First-principles data

[MACE-MPA-0 (machine-learned potential)] monoclinic Au2SbAsO8 (No. 5): atomic volume = 17.9 Å^3/atom
[rigid-ion Morse (force field)] rhombohedral ScAlO3 (No. 161), -1.5% (0001) biaxial strain: atomic volume = 9.9 Å^3/atom [measured: unstrained ScAlO3 (Pnma): volume 9.30 Å³/atom (293 K, diffraction)]
[PET-OMat-S (machine-learned potential)] orthorhombic CoFe (No. 65), -0.5% [001] uniaxial strain: atomic volume = 11.4 Å^3/atom [measured: unstrained CoFe (Pm-3m): volume 11.66 Å³/atom (diffraction)]
[MACE-MPA-0 (machine-learned potential)] monoclinic PtPd2NiSi4 (No. 6): atomic volume = 14.2 Å^3/atom
[MACE-MPA-0 (machine-learned potential)] SnOS (P213): atomic volume = 16.0 Å^3/atom
[PBE+D3(BJ)] rhombohedral Sb2Se3: atomic volume = 26.3 Å^3/atom [measured: Sb2Se3 (Pnma): volume 26.92 Å³/atom (diffraction)]
[MACE-MPA-0 (machine-learned potential)] monoclinic LaLuO3 (No. 11): atomic volume = 14.6 Å^3/atom
[MACE-MPA-0 (machine-learned potential)] Ge3Si3N8 (C2), +1.5% biaxial strain in the (001) plane: atomic volume = 10.9 Å^3/atom
[PBE] trigonal TiMoCN (No. 156): atomic volume = 10.3 Å^3/atom
[r2SCAN] hexagonal RbNi4In6 (No. 187): atomic volume = 19.7 Å^3/atom
[PET-OMAD-S (machine-learned potential)] hexagonal YNb3C3 (No. 187), +1.5% (0001) biaxial strain (remark: doubtful: it relaxed to a cell whose proportions differ from the given one's by over 8%): atomic volume = 15.8 Å^3/atom
[SevenNet-0 (machine-learned potential)] rhombohedral NiPd (No. 166): atomic volume = 13.3 Å^3/atom